DFT results

orthorhombic barium disilicide, ε = +1.5% along [001], all other strain components zero by r²SCAN (remark: doubtful) → average electronic part of the relative permittivity 10.05, long-wavelength refractive index n∞ averaged over polarisation directions 3.171
tetra-auricupride (CuAu) by HISS+SOC (remark: without LO-TO splitting) → highest-frequency Γ mode without LO–TO splitting 189 cm-1
HgZn4Te5 (R3m), +3% uniaxial strain along [1-100], other dimensions held by HSE → lowest zone-center optical phonon frequency (negative if imaginary) 23.77 cm-1
orthorhombic W3S8O (Cmmm) by r²SCAN → density of states within about 0.4 eV of the Fermi energy 0.474 states/eV per atom
SnSi7 (Amm2) by GGA-PBEsol (remark: without LO-TO splitting) → highest-frequency Γ mode without LO–TO splitting 486 cm-1
K2NiF4-type dicalcium silicate by rev-vdW-DF2 → volume 10.6 Å³/atom; vs experiment: Ca2SiO4 (P21/c): volume = 12.33 Å³/atom (diffraction)
trigonal NiSe2 (nickel diselenide) (P-3m1) by HSE06+D3(BJ) (remark: without LO-TO splitting) → highest-frequency Γ mode without LO–TO splitting 302 cm-1
rhombohedral InAlRaBr6 (R3) by r²SCAN+D3(BJ) → volume 38.7 Å³/atom
WCo3Al2 (P4/mmm) by HSE (remark: without LO-TO splitting) → highest-frequency Γ mode without LO–TO splitting 432 cm-1
NbIr (P4/mmm), -1.5% uniaxial strain along [100] by GGA-PBEsol → volume 15.4 Å³/atom; vs experiment: unstrained NbIr (P4/mmm): volume = 15.67 Å³/atom (diffraction)
PtInSn (F-43m) by GGA-PBEsol → Hill shear modulus 33.08 GPa, aggregate Young's modulus Y (VRH) 90.05 GPa, maximum zone-centre phonon frequency ω_max of the modelled cell 167.3 cm-1, Voigt-Reuss-Hill Poisson ratio ν_VRH 0.361, aggregate compressional wave velocity VP 3.745 km s⁻¹, S-wave velocity of the polycrystalline material 1.747 km s⁻¹
MoB3 (R-3m) by HSE → density of states within about 0.2 eV of the Fermi energy 0.090 states/eV per atom
orthorhombic Ga2BaSe2Te2 (Cccm) by PET-OMAD-S (machine-learned potential) (remark: without LO-TO splitting) → highest-frequency Γ mode without LO–TO splitting 253 cm-1
trigonal SiC (silicon carbide) (P3m1) by GGA-PBEsol (remark: without LO-TO splitting) → highest-frequency Γ mode without LO–TO splitting 922 cm-1; vs experiment: SiC (3-layer polytype, F-43m): highest zone-centre phonon = 795 cm⁻¹ (Raman)
tetragonal Co2RuScC (P4/mmm) by WC → net spin moment 0.19 μB per atom
rhombohedral Al4Pt3Co (R3), at p = 6 GPa by PET-OMat-S (machine-learned potential) → lowest zone-center optical phonon frequency (negative if imaginary) 99.33 cm-1